Simulation summary

Experimentally, Ag2Se (P212121) has a band gap of 0.2 eV (polycrystal). HSE06 predicts that Ag2Se [Pn-3m] has a calculated band gap of 2.42 eV. HSE06+D3(BJ) gives VTiNbS6 [R3] a calculated band gap of 0.00 eV.